| Crystal | Symmetry | Case | Method | Calculated band-gap energy [eV] | experiment |
|---|---|---|---|---|---|
| GeSi₂O₆ | C222, orthorhombic | +1% uniaxial strain along [001] | PBE0@PBE | 6.95 | - |
| molybdomenite (PbSeO₃) | - | - | PBE | 2.78 | band gap = 3.17 eV |
| Ba₂HfZrO₆ | Fm-3m, cubic | -1.5% uniaxial strain along [110] | RPBE | 3.22 | - |
| TaNbMo₂Ni₁₂ | Pmm2, orthorhombic | -0.75% biaxial strain in the (001) plane | LDA | 0.00 | - |
| wurtzite SiGe | P6₃mc, hexagonal | +3.6% biaxial strain in the (0001) plane | LDA | 0.00 | Si0.5Ge0.5 (alloy, amorphous): optical gap = 1.45 eV (film, hydrogenated a-Si,Ge:H, about 50 at.% Ge, glow discharge, Tauc plot) |
| Sc₂SeTe₂ | - | isolated sheet | HSEsol | 0.71 | - |
| CsBrF₆ | R-3, rhombohedral | -2.25% uniaxial strain along [0001] | PBEsol | 4.09 | - |
| ZnSnO₂ | Pm, monoclinic | - | PBE | 0.82 | - |
| NaBr | Pm-3m, cubic | on the lattice of NaCl | GW (G₀W₀@PBEsol) | 5.65 | unstrained NaBr (Fm-3m): band gap = 7.1 eV |
| PtPd2NiSi2 | P3m1 | - | PBEsol | 0.00 | - |
| In₂CS | P3m1, trigonal | -1% biaxial strain in the (0001) plane | HSE06 | 0.47 | - |
| wurtzite ZnS | P6₃mc, hexagonal | - | PBE | 2.08 | band gap = 3.91 eV (2H, 2 K, gap at Gamma) |
| wurtzite InN | P6₃mc, hexagonal | at 3 GPa | HSE03 | 0.49 | InN (P63mc) at ambient pressure: band gap = 0.7 eV (photoluminescence) |
| Zn₆S₅Se | P3m1, trigonal | - | HSE06@PBE | 2.95 | - |
| Ge5SiN8 | I-4 | -3% biaxial strain in the (100) plane | HSE06@PBE | 3.85 | - |
| Mo3Ru5 | Pmm2 | - | BLYP | 0.00 | - |